Néel temperature: calculated and measured

LiFeP2O7 (P21): calculated: r2SCAN+U 31 K | experiment: 26.9 K (by ac susceptibility, on a single crystal)
Mn(N2H5)2(SO4)2 (P-1): calculated: r2SCAN+U+rVV10 2.2 K | experiment: 2.09 K (powder, heat capacity)
double perovskite Sr2NiTeO6 (C2/m): calculated: r2SCAN+U 23 K | experiment: 35 K (monoclinic double perovskite, powder)
orthorhombic La2CuO4: calculated: DFT (r2SCAN) 247 K; r2SCAN linear response, Monte Carlo 239 K | experiment: 325 K (by neutron scattering, on an annealed single crystal); 320 K (approximate)